Simulation summary

compound	symmetry	theory	remark	result	observed
tetragonal ordered Mg₀.₅Hg₀.₅S	#115	hybrid DFT (HSE06)	-	computed Eg^dir 2.12 eV	-
monoclinic ordered In₀.₅Ga₁.₅O₃	#8	r2SCANh	-	computed Eg^dir 3.47 eV; computed band gap including spin-orbit coupling 3.24 eV; density 6.03 g/cm^3; decomposition energy (negative if stable) 99 meV/atom	In0.5Ga1.5O3 (alloy): band gap = 4.55 eV (film); In0.5Ga1.5O3 (alloy, monoclinic beta-Ga2O3 type (dominant), C2/m): band gap = 4.55 eV (film)
SrTaF7	P21/m	r2SCAN0	-	computed Eg^dir 9.32 eV; density 5.72 g/cm^3; decomposition energy (negative if stable) -115 meV/atom	-
orthorhombic InSbS₃	#36	HSE06+D3	-	computed Eg^dir 1.77 eV; density 4.90 g/cm^3; decomposition energy (negative if stable) 71 meV/atom	-
orthorhombic ScCrOS₂	#62	hybrid DFT (HSE06)	-	computed Eg^dir 2.60 eV	-
SrGa2O4	P63	hybrid DFT (HSE06)	-	computed Eg^dir 4.80 eV	-
orthorhombic SrLu₂S₄	#62	hybrid DFT (HSE06)	-	computed Eg^dir 2.71 eV	-
layered perovskite Ca₃Ti₂O₇	-	r2SCANh	-	computed Eg^dir 3.81 eV; density 3.84 g/cm^3; decomposition energy (negative if stable) 10 meV/atom	band gap = 3.94 eV (single crystal, 300 K, optical absorption), density = 3.75 g/cm³ (annealed at 1200 C)
monoclinic SnSiO₃	#13	hybrid DFT (HSE06)	-	computed Eg^dir 3.39 eV	-
tetragonal CuHg₂GaS₄	#82	hybrid DFT (HSE06)	-	computed Eg^dir 1.02 eV; density 6.21 g/cm^3; decomposition energy (negative if stable) 7 meV/atom	-
AlSiTe	R-3m	hybrid DFT (HSE06)	-	computed Eg^dir 1.96 eV	-
GdScO3	Pnma	hybrid DFT (HSE06)	-	computed Eg^dir 6.18 eV	-
trigonal Y₂O₂(O₂)	#164	r2SCANh	-	computed Eg^dir 4.75 eV; computed band gap including spin-orbit coupling 4.43 eV; density 4.94 g/cm^3; decomposition energy (negative if stable) 132 meV/atom	-
sulvanite Cu₃NbSe₄	#215	hybrid DFT (HSE06)	-	computed Eg^dir 2.79 eV; computed band gap including spin-orbit coupling 2.23 eV; density 5.26 g/cm^3; decomposition energy (negative if stable) -132 meV/atom	smallest direct gap = 2.45 eV (powder, optical absorption), band gap = 2.14 eV (powder, optical absorption)
tetragonal CsMgP	#129	hybrid DFT (HSE06)	-	computed Eg^dir 2.02 eV	-
tetragonal La₂HgS₄	#122	hybrid DFT (HSE06)	-	computed Eg^dir 2.14 eV	-
rock-salt BaO	-	hybrid DFT (HSE06)	-	computed Eg^dir 3.30 eV; computed band gap including spin-orbit coupling 3.26 eV; density 6.02 g/cm^3; decomposition energy (negative if stable) -498 meV/atom	smallest direct gap = 3.98 eV (NaCl type, single crystal, 2 K, direct gap at X point), band gap = 4.2 eV (single crystal), density = 5.992 g/cm³ (rock salt, 298 K, X-ray density)
wolframite-type ScNbO₄	#13	r2SCAN+rVV10	-	computed Eg^dir 4.07 eV	band gap = 4.8 eV (monoclinic wolframite-type, powder, UV-vis diffuse reflectance)
half-Heusler ScPtSb	-	hybrid DFT (HSE06)	-	computed Eg^dir 1.40 eV	-
M-type ErTaO₄	-	hybrid DFT (HSE06)	4f levels left out	computed Eg^dir 5.91 eV; computed band gap including spin-orbit coupling 5.72 eV	-
hexagonal YGaO₃	#185	hybrid DFT (HSE06)	-	computed Eg^dir 4.77 eV; computed band gap including spin-orbit coupling 4.75 eV; density 5.60 g/cm^3; decomposition energy (negative if stable) 34 meV/atom	-
cubic In₄GeS₄	#205	hybrid DFT (HSE06)	-	computed Eg^dir 2.09 eV	-
rhombohedral Bi₂Te₃	#166	hybrid DFT (HSE06)	-	computed Eg^dir 1.06 eV; computed band gap including spin-orbit coupling 0.00 eV	smallest direct gap = 0.18 eV, band gap = 0.15 eV (300 K)
cubic Ca₆GeO₈	#225	hybrid DFT (HSE06)	-	computed Eg^dir 4.38 eV; computed band gap including spin-orbit coupling 4.36 eV	-
BeTe	F-43m	HSEsol	-	computed Eg^dir 4.45 eV; density 5.17 g/cm^3; decomposition energy (negative if stable) -501 meV/atom	smallest direct gap = 4.1 eV (298 K), density = 5.09 g/cm³ (zincblende, calculated (X-ray) density)
ferroelectric LiTaO3	R3c	hybrid DFT (HSE06)	-	computed Eg^dir 5.44 eV; computed band gap including spin-orbit coupling 5.30 eV; density 7.46 g/cm^3; decomposition energy (negative if stable) -38 meV/atom	smallest direct gap = 4.9 eV (298 K), band gap = 4.6 eV, density = 7.45 g/cm³ (trigonal, single crystal, 298 K)
monoclinic PbTaF₇	#11	r2SCAN0	-	computed Eg^dir 8.11 eV; density 7.18 g/cm^3; decomposition energy (negative if stable) -100 meV/atom	-
alpha-Mg₂C₃	-	hybrid DFT (HSE06)	-	computed Eg^dir 3.52 eV	-
Ba2BiScO6	Fm-3m	r2SCANh	-	computed Eg^dir 3.43 eV; density 7.11 g/cm^3; decomposition energy (negative if stable) -103 meV/atom	-
triclinic Al₁₇O₂₁N₃	#1	r2SCANh	-	computed Eg^dir 5.91 eV; density 3.73 g/cm^3; decomposition energy (negative if stable) 55 meV/atom	-
orthorhombic Y₃TaO₇	#20	hybrid DFT (HSE06)	-	computed Eg^dir 5.43 eV; computed band gap including spin-orbit coupling 5.13 eV	-
CuCrSbO6	P42nm	r2SCAN+U	-	computed Eg^dir 0.34 eV; computed band gap including spin-orbit coupling 0.27 eV	-